Simulation summary

WP2 [C2/m]
functional: hybrid DFT (HSE06)
V/N: 14 Å³/atom
measured: volume = 14.60 Å³/atom (diffraction)

Ta2CuCS2 [P3m1, trigonal]
functional: DFT (PBEsol)
near-Fermi-level density of states (DOS, window half-width ≈ 0.2 eV): 0.227 states/eV per atom
modulus of rigidity (Hill average): 78.73 GPa
isotropic Young's modulus in the Voigt–Reuss–Hill (VRH) scheme: 206.0 GPa
elastic constant C11: 277.0 GPa
elastic constant C12: 99.58 GPa
elastic constant C13: 137.4 GPa

AlGaCO [Pmm2]
functional: SevenNet-l3i5 (machine-learned potential)
ω_max(Γ) of the simulation cell: 734.0 1/cm
energy relative to the composition-weighted average of Al2CO and Ga2CO in their P-4m2 forms: -10.23 meV per atom

VMo3 [Fm-3m], on the lattice of NbMo3
functional: MS0
theoretical band gap: 0.0 eV

Cu2GeS2Se [Imm2], -0.5% biaxial strain in the (001) plane
functional: hybrid DFT (HSE06)
remark: doubtful
theoretical smallest direct gap: 0.777 eV

Ge4SSe2Te [C2/m, monoclinic]
functional: DFT (r2SCAN)
remark: without LO-TO splitting
top zone-centre optical mode: 181 1/cm

SrGa4O7 [C2/c, monoclinic], +0.8% [001] uniaxial strain
functional: hybrid DFT (HSE06)
theoretical smallest direct gap: 4.366 eV
ΔE vs. the undeformed cell: 0.426 meV per atom
σ (uniaxial, tension positive): 1.183 GPa

τ-MnAl, biaxially strained by -2.4% in the (110) plane, cell otherwise fixed
functional: SCAN
net spin moment: 1.3 μB/atom

Ga [R-3m, rhombohedral], under an applied pressure of 1 GPa
functional: MS-PBEl
V/N: 22 Å³/atom
measured: Ga (Cmcm) at ambient pressure: volume = 18.63 Å³/atom (220 K, diffraction)

Ca4PI5 [C2/m, monoclinic]
functional: DFT (PBEsol)
transverse sound velocity v_t of the polycrystalline aggregate: 1.832 km/s
θ_D from elastic constants: 185.8 K

BaZnBO3F [P-6, hexagonal], +3% biaxial strain parallel to (11-20)
functional: hybrid DFT (HSE06)
theoretical band gap: 5.3 eV
measured: unstrained BaZnBO3F (P-6): optical gap = 5.56 eV (UV cut-off)

BaCu2GeS4 [P3_121, trigonal], +1.6% biaxial strain parallel to (0001)
functional: DFT (r2SCAN)
lowest optical phonon frequency at Γ (imaginary shown as negative): 47.43 1/cm
average ε_∞: 7.054
n_∞ (orientational average): 2.656

CoPSe [Pmn2_1, orthorhombic]
functional: DFT (r2SCAN)
lowest optical phonon frequency at Γ (imaginary shown as negative): 160.3 1/cm

Zr4RuCu [P4/mmm, tetragonal]
functional: DFT (r2SCAN)
room-temperature resistivity: 24 micro-ohm cm

Ru3Sb2 [P-3m1, trigonal]
functional: DFT (r2SCAN)
lowest optical phonon frequency at Γ (imaginary shown as negative): 98.48 1/cm

AgBiF4 [I41/amd]
functional: r2SCAN+SOC
electron band mass: 1.51 m_0